Sc2O3 [R-3c], -3% uniaxial strain along [1-100], other dimensions held | PET-OMat-S (machine-learned potential) (remark: without LO-TO splitting) | highest zone-center phonon: 651 cm-1 [observed: unstrained Sc2O3 (Ia-3): highest zone-centre phonon = 669 cm⁻¹ (powder, Raman)]
HfSnS4 [P2/m] | optB88-vdW (remark: without LO-TO splitting) | highest zone-center phonon: 318 cm-1
NbIrCo2 [P4/mmm, No. 123] | DFT (LDA) (remark: without LO-TO splitting) | highest zone-center phonon: 245 cm-1
MoWS4 [P-6m2] | PBE+D3(BJ) (remark: without LO-TO splitting) | highest zone-center phonon: 467 cm-1
niobium oxydiiodide (NbOI2) [C2, No. 5], -1% [001] uniaxial strain | PBE+D3(BJ) (remark: without LO-TO splitting) | highest zone-center phonon: 423 cm-1 [observed: unstrained NbOI2 (C2): highest zone-centre phonon = 612 cm⁻¹ (Raman)]
wolframite-type magnesium wolframate [P2/c, No. 13], biaxial ε∥ = -0.8%, (100) plane | DFT-PBEsol (remark: without LO-TO splitting) | highest zone-center phonon: 905 cm-1 [observed: unstrained MgWO4 (wolframite, P2/c): highest zone-centre phonon = 916.8 cm⁻¹ (298 K, highest Raman-active mode, Ag; infrared modes not listed, Raman spectroscopy)]
ZnHgSeTe [Pmm2], -1% biaxial strain in the (100) plane | Stillinger-Weber (force field) (remark: without LO-TO splitting) | highest zone-center phonon: 303 cm-1
ZnSc2O4 [Fd-3m] | DFT-PBEsol (remark: without LO-TO splitting) | highest zone-center phonon: 620 cm-1
MgSiAs2 [P3m1] | PET-OMat-S (machine-learned potential) (remark: without LO-TO splitting) | highest zone-center phonon: 403 cm-1
tetragonal zircon BiVO4 [I41/amd], at 12 GPa | DFT-PBEsol (remark: without LO-TO splitting) | highest zone-center phonon: 920 cm-1 [observed: BiVO4 (I41/amd) at ambient pressure: highest zone-centre phonon = 858 cm⁻¹ (Raman)]
ordered WSe1.5S0.5, isolated sheet | DFT-PBEsol (remark: without LO-TO splitting) | highest zone-center phonon: 395 cm-1
LaScN2 [P4/mmm, No. 123], lattice parameters set to LaLuN2 values | DFT (LDA) (remark: doubtful: differences from other cells or methods may come from unequal k-meshes, smearings or other settings; without LO-TO splitting) | highest zone-center phonon: 455 cm-1
WNbSSe3 [P3m1, No. 156] | GFN1-xTB (tight binding) (remark: doubtful: it relaxed to a cell whose proportions differ from the given one's by over 8%; without LO-TO splitting) | highest zone-center phonon: 329 cm-1
Al2SeS [P-6m2], +0.8% biaxial strain in the (0001) plane | PET-OMat-S+D3(BJ) (machine-learned potential) (remark: without LO-TO splitting) | highest zone-center phonon: 469 cm-1
GeSiO4 [P63], on the lattice of SnSiO4 | rigid-ion Morse (force field) (remark: doubtful; without LO-TO splitting) | highest zone-center phonon: 819 cm-1
fluorite-type PtSn2 | DFT-PBE (remark: without LO-TO splitting) | highest zone-center phonon: 136 cm-1
tungsten(IV) sulfide (WS2) [P6_3/mmc, No. 194], -1% [11-20] uniaxial strain | DFT (LDA) (remark: without LO-TO splitting) | highest zone-center phonon: 445 cm-1 [observed: WS2 (P63/mmc): highest zone-centre phonon = 438 cm⁻¹ (at 300 K, by infrared reflectance, on a pressed pellet)]
ordered Sn0.2Si0.8C [P3m1, No. 156] | DFT-PBE (remark: without LO-TO splitting) | highest zone-center phonon: 904 cm-1
1T-stannic selenide, -3% [1-100] uniaxial strain | revPBE+D3(BJ) (remark: without LO-TO splitting) | highest zone-center phonon: 248 cm-1
willemite-II trisilicon tetranitride, -4.5% biaxial strain in (110), no Poisson relaxation | DFT-PBEsol (remark: without LO-TO splitting) | highest zone-center phonon: 1049 cm-1 [observed: unstrained Si3N4 (P63/m): highest zone-centre phonon = 1047 cm⁻¹ (Raman)]
Al3PAsSb [Cm, No. 8] | DFT-PBEsol (remark: without LO-TO splitting) | highest zone-center phonon: 413 cm-1
Nb2AsP [Imm2], +1% uniaxial strain along [100], other dimensions held | MACE-MPA-0 (machine-learned potential) (remark: without LO-TO splitting) | highest zone-center phonon: 281 cm-1
ordered CuGa0.5Al0.5O2 [P-3m1, No. 164] | MACE-MPA-0 (machine-learned potential) (remark: without LO-TO splitting) | highest zone-center phonon: 724 cm-1
CuSnAlAs2 [Pmmm] | SevenNet-l3i5 (machine-learned potential) (remark: without LO-TO splitting) | highest zone-center phonon: 256 cm-1
SrFCl [P4/nmm, No. 129], lattice parameters set to BaFCl values | DFT-PBE (remark: without LO-TO splitting) | highest zone-center phonon: 257 cm-1
SrPbPI [Pmm2, No. 25] | PBE+D3(BJ) (remark: without LO-TO splitting) | highest zone-center phonon: 276 cm-1
MgSnC2N4 [C2/m, No. 12] | PET-OMAD-S (machine-learned potential) (remark: without LO-TO splitting) | highest zone-center phonon: 2007 cm-1
B1 columbium carbide, biaxial ε∥ = -2.4%, (001) plane | MEAM (force field) (remark: without LO-TO splitting) | highest zone-center phonon: 565 cm-1 [observed: unstrained NbC (Fm-3m): zone-centre TO phonon = 17 THz (zone-centre optical mode, TO and LO not distinguished)]
Li2NbBiO6 [R-3, No. 148] | SevenNet-l3i5 (machine-learned potential) (remark: without LO-TO splitting) | highest zone-center phonon: 724 cm-1
antiperovskite CdCNi3 | DFT-PBE (remark: without LO-TO splitting) | highest zone-center phonon: 507 cm-1
hcp Ag [P63/mmc], +0.5% uniaxial strain along [0001] | DFT-PBE (remark: without LO-TO splitting) | highest zone-center phonon: 156 cm-1
rock-salt TiN [Fm-3m], +1.5% biaxial strain in the (001) plane | DFT-PBE (remark: without LO-TO splitting) | highest zone-center phonon: 519 cm-1